{"compound": "Mn2Ti3", "space_group": "I4/mmm", "method": "DFT-r2SCAN", "net spin moment [μB/atom]": 0.07}
{"compound": "VNpB4", "space_group": "P6/mmm", "method": "DFT-r2SCAN", "ρ [g/cc]": 9.67, "E_hull (compound itself excluded from the hull) [meV atom⁻¹]": -12, "cohesive energy of the solid [eV per atom]": 6.34, "DOS at EF [per eV per atom]": 0.57}
{"compound": "Rb2CoPdCl6", "space_group": "P4/mmm", "method": "r2SCAN+U+rVV10", "ρ [g/cc]": 3.82, "E_hull (compound itself excluded from the hull) [meV atom⁻¹]": 22}
{"compound": "lead(II) fluoride", "space_group": "P41212", "method": "DFT-PBE", "enthalpy of formation [eV per atom]": -2.33, "observed": "PbF2 (orthorhombic, Pnma): formation enthalpy -664 kJ/mol"}
{"compound": "FeSbOF6", "space_group": "C2", "method": "r2SCAN+U", "largest local moment [μ_B]": 4.07, "magnetization [T]": 0.00, "FM stabilisation energy against the most favourable competing order [meV per magnetic atom]": -1.9}
{"compound": "MgLi2SiS4", "space_group": "Pmn21", "method": "r2SCAN+rVV10", "enthalpy of formation [eV per atom]": -1.34}
{"compound": "magnesium acetylide", "space_group": "P42/mnm", "method": "DFT-r2SCAN", "enthalpy of formation [eV per atom]": 0.32, "observed": "formation enthalpy 20 kcal/mol (298 K)"}
{"compound": "NaLi3SrP2", "space_group": "R3m", "method": "DFT-r2SCAN", "enthalpy of formation [eV per atom]": -0.87}
{"compound": "TlHgNa4", "space_group": "Fmmm", "method": "DFT-r2SCAN", "V/N [A^3/atom]": 28.6}
{"compound": "Mn2Na7Cl8F3", "space_group": "Cmcm", "method": "r2SCAN+U", "enthalpy of formation [eV per atom]": -2.22}
{"compound": "RaBaF4", "space_group": "R-3m", "method": "DFT-r2SCAN", "V/N [A^3/atom]": 20.8}
{"compound": "BiPbTi6", "space_group": "Pm-3", "method": "DFT-r2SCAN", "net spin moment [μB/atom]": 0.74}
{"compound": "Al2CuPN4", "space_group": "I-4", "method": "r2SCANh", "calculated Eg [eV]": 3.32}
{"compound": "FeCuRbF7", "space_group": "Amm2", "method": "r2SCAN+U", "ρ [g/cc]": 4.05, "E_hull (compound itself excluded from the hull) [meV atom⁻¹]": 3}
{"compound": "NpLaCs2O6", "space_group": "Fm-3m", "method": "DFT-HSE06", "calculated Eg [eV]": 2.95}
{"compound": "CuAsS2", "space_group": "I-42d", "method": "r2SCANh", "calculated Eg [eV]": 0.85}
{"compound": "sodium perchlorate", "space_group": "I-42m", "method": "DFT-r2SCAN", "modulus of rigidity [GPa]": 13.2, "Young modulus [GPa]": 34}
{"compound": "Cu3CsS2", "space_group": "P-3m1", "method": "DFT-HSE06", "net spin moment [μB/atom]": 0.00}
{"compound": "WTi2Si6", "space_group": "C222", "method": "DFT-r2SCAN", "V/N [A^3/atom]": 13.7}
{"compound": "Ba3Rh5Ir", "space_group": "P-3m1", "method": "DFT-r2SCAN", "largest local moment [μ_B]": 0.42, "magnetization [T]": 0.09, "magnitude of the spin polarisation of the Fermi-level density of states [%]": 22, "FM stabilisation energy against the most favourable competing order [meV per magnetic atom]": 4}
{"compound": "CaY2ThTe6", "space_group": "Fdd2", "method": "r2SCAN+rVV10", "V/N [A^3/atom]": 36.0}
{"compound": "ReBaO3Cl3", "space_group": "P21", "method": "r2SCAN+rVV10", "enthalpy of formation [eV per atom]": -2.04}
{"compound": "NiYb2Ge", "space_group": "Amm2", "method": "DFT-PBE", "net spin moment [μB/atom]": 0.00}
{"compound": "cesium nickel chloride", "space_group": "P63/mmc", "method": "DFT-PBE", "net spin moment [μB/atom]": 0.00}
{"compound": "La2PdPtBi2", "space_group": "P3m1", "method": "HSE06 with spin-orbit coupling", "SOC-induced band gap narrowing (HSE06) [eV]": 0.00}
{"compound": "cubic perovskite CoAgF3", "method": "r2SCAN+U", "ρ [g/cc]": 5.79, "E_hull (compound itself excluded from the hull) [meV atom⁻¹]": 35}
{"compound": "natisite-type lithium titanium silicate", "method": "r2SCAN+D4", "V/N [A^3/atom]": 10.0}
{"compound": "BaCu2ThSe4", "space_group": "Cm", "method": "DFT-r2SCAN", "r2SCAN electronic dielectric constant": 6.69}
{"compound": "Ru2LaAs2", "space_group": "I4/mmm", "method": "DFT-PBE", "enthalpy of formation [eV per atom]": -0.76}
{"compound": "CrBO3", "space_group": "Pnma", "system": "compare: structure", "method": "DFT-PBE", "volume per atom (PBE) [A^3/atom]": 9.12, "PBE formation energy [eV per atom]": -2.118, "largest atom-resolved magnetic moment from GGA-PBE [μ_B]": 2.36, "observed": "CrBO3 (R-3c): volume 8.59 Å³/atom (diffraction)"}
{"compound": "β-silver cadmium iodide", "space_group": "I-42m", "method": "r2SCAN+rVV10", "V/N [A^3/atom]": 36.6}
{"compound": "Zn(OH)2", "space_group": "P212121", "method": "DFT-HSE06", "calculated Eg [eV]": 4.93}